First-principles data

At the SevenNet-0+D3(BJ) (machine-learned potential) level, cubic K$_{2}$PtBr$_{6}$ shows a mean atomic volume of 29.2 Å^3/atom. When it is measured, the volume is 30.80 Å³/atom (diffraction).
According to HSE06@PBE, ordered MgSi$_{0.5}$Ge$_{0.5}$O$_{3}$ [R3, #146] has a calculated E$_{gap}$ of 5.16 eV.
At the r²SCAN+rVV10 level, PtSSe [C2/m, #12] (remark: doubtful: the average over energy may be far from the value at the Fermi level itself, and can even change the other way) shows a N(E) within ~0.4 eV of E$_{F}$ of 0.077 states/eV per atom.
According to LDA, Co$_{3}$Ni$_{2}$Si$_{10}$ [C2/m, #12] has a N(E) within ~0.4 eV of E$_{F}$ of 0.228 states/eV per atom.
At the PBE level, In2PSb [P3m1] shows a N(E) within ~0.4 eV of E$_{F}$ of 0.066 states/eV per atom.
According to PBE, the (10-10) surface of HfN [P63/mmc] (5.5 Å film) has an avg. NN distance r$_{NN}$ of 2.178 Å, a film thickness measured between the outermost atomic centers of 4.009 Å and a shortest interatomic distance of 2.158 Å.
At the r²SCAN level, the ordered Mg$_{0.25}$Cd$_{0.75}$S(010) surface [P2$_{1}$/m, #11] (7.6 Å film) shows a CBM depth below vacuum of 4.41 eV.
At the PBE level, the alpha-PbO2-type GeO$_{2}$(010) surface (13.5 Å film) shows an avg. NN distance r$_{NN}$ of 1.864 Å, a film thickness measured between the outermost atomic centers of 12.55 Å and a shortest interatomic distance of 1.809 Å.